[G₀W₀@HSE06] Mg6VO8 (Fm-3m): least direct gap within one spin by G0W0 from HSE06 = 3.74 eV, splitting of the conduction edge between the spins by G0W0 from HSE06 = 0.56 eV, band gap by G0W0 from HSE06 = 3.74 eV, splitting of the valence edge between the spins by G0W0 from HSE06 = 2.07 eV
[r2SCAN] Ir3Ge (I4/mcm): shear modulus = 118 GPa, Young's modulus = 313 GPa
[r2SCAN] GdFeSi (P4/nmm): net magnetic moment = 1.80 μB/atom; vs expt.: saturation moment per atom = 2.37 μB (PbFCl type)
[r2SCAN] ZrIr (Cmcm), (010) surface: work function = 3.84 eV
[PBEsol-1/2] chalcopyrite magnesium silicon diphosphide: band gap in PBEsol-1/2 = 2.73 eV; vs expt.: band gap = 2.03 eV (chalcopyrite, 298 K, pseudodirect, E perpendicular to c, photoconductivity)
[r2SCAN] YScS2 (R-3m), (10-14) face: surface energy = 0.62 J/m2
[the RPA on formation and cohesion (on r²SCAN's orbitals)] SrAl2Sb2O7 (R32): cohesive energy by the RPA = 5.12 eV per atom, formation energy by the RPA = -2.57 eV per atom
[r2SCAN] α-MnSe (Fm-3m): largest atomic moment = 4.37 μB, magnetisation = 0.00 T, lead of parallel spins over the best other order = -94 meV per magnetic atom
[r2SCAN] Li2PtIn8 (P4/mmm): net magnetic moment = 0.00 μB/atom
[HSE06] Zn2SnS4 (I-4): calculated band gap = 2.58 eV
[r2SCAN] Ca5Ni3 (I4/mcm), (001) face, spin polarization neglected: surface energy = 0.59 J/m2
[AFQMC on the volume (with the RPA's size correction and r²SCAN's curve)] cerium(IV) orthosilicate (I41/amd): bulk modulus by AFQMC = 192.7 GPa, volume by AFQMC = 12.49 Å³ per atom; vs expt.: bulk modulus = 171 GPa (zircon, powder, 300 K, high-pressure synchrotron XRD), volume = 12.49 Å³/atom (diffraction)
[r²SCAN+rVV10] K2PdF5 (P4/mmm): net magnetic moment = 0.00 μB/atom
[AFQMC on cohesion (with the RPA's size correction)] half-Heusler lithium zinc arsenide: cohesive energy by AFQMC = 2.59 eV per atom, share of the cohesive energy that comes from correlation = 47 %
[r2SCAN] YNi2Ga (Pmma): net magnetic moment = 0.00 μB/atom
[r²SCAN+rVV10] Sb2OSe2 (C2/m): net magnetic moment = 0.00 μB/atom
[r2SCAN] delafossite silver gallate (R-3m): net magnetic moment = 0.00 μB/atom
[r²SCAN+rVV10] CuVO3 (C2/c) (remark: without LO-TO splitting): highest zone-center phonon frequency = 913 cm-1
[r2SCAN] Sc4Cu2O (I4/mmm): density = 4.45 g/cm³, energy above competing phases = 140 meV/atom, cohesive energy = 4.81 eV/atom, states at Fermi level = 1.00 per eV per atom
[r2SCAN] KMo3Se3 (P63/m): shear modulus = 20 GPa, Young's modulus = 51 GPa
[HSE06] Ba2Ca2As2O (I4/mmm): calculated least direct gap = 1.12 eV
[r²SCAN+rVV10] sodium hexafluorophosphate (Fm-3m): formation energy = -2.98 eV/atom
[r2SCAN] Ag3(SeO4)F (P-43m), (100) surface (remark: may be polar): surface energy = 0.62 J/m2
[r²SCAN+rVV10] Zn2Sn2As3P (C2): density = 5.34 g/cm³, energy above competing phases = 2 meV/atom, cohesive energy = 3.13 eV/atom